| formula | symmetry | functional | formation energy [eV atom⁻¹] | experiment |
|---|---|---|---|---|
| Ge2Li2Mg5Te8 | P-3m1 | r2SCAN+rVV10 | -0.8 | - |
| Na2AgTaO4 | P2/c | r2SCAN | -2.2 | - |
| Y4N2S3 | C2/m | r2SCAN | -2.2 | - |
| B2Fe3U | P6/mmm | r2SCAN | -0.2 | - |
| Cu2KS2 | I4/mmm | rev-vdW-DF2 | -0.6 | - |
| Na4PbSb2 | R-3m | r2SCAN+rVV10 | -0.4 | - |
| BaCuHZn | P4/nmm | r2SCAN | -0.3 | - |
| PbI2 | Pmmn | r2SCAN+rVV10 | -0.7 | PbI2 (P-3m1): formation enthalpy -175.5 kJ/mol (standard enthalpy quoted from a thermochemical table) |
| Ag2CaSi2 | I4/mmm | PBE | -0.3 | - |
| TiAuCd6 | P4/nmm | r2SCAN+rVV10 | -0.1 | - |
| Ge12Pt4Pu | Im-3 | r2SCAN | -0.3 | - |
| HMoO6V | P1 | r2SCAN | -2.0 | - |
| ordered K0.5Na0.5SnBr3 | R3 | r2SCAN+rVV10 | -1.2 | - |
| CaMg2Ag | Pnma | r2SCAN | -0.2 | - |
| Mn2FeP2 | P-4m2 | r2SCAN | -0.5 | - |
| rubidium perchlorate | F-43m | HSE06 | -0.6 | RbClO4 (Pnma): formation enthalpy -104.5 kcal/mol (298 K) |
| GaPt2Ti | P63/mmc | r2SCAN+rVV10 | -0.9 | - |
| NaSnTe | P-3m1 | vdW-DF3-opt2 | -0.4 | - |
| BeIn2Se4 | I-42m | r2SCAN | -0.8 | - |
| olivine-type GeHoNaO4 | - | r2SCAN | -2.7 | - |
| BiO6VZn2 | P-1 | r2SCAN | -1.9 | - |
| Nd2Ni3As4 | C222 | r2SCAN | -0.9 | - |
| BaGa3Al2 | I4/mmm | r2SCAN | -0.3 | - |
| CaCu2P2 | P-3m1 | r2SCAN | -0.6 | - |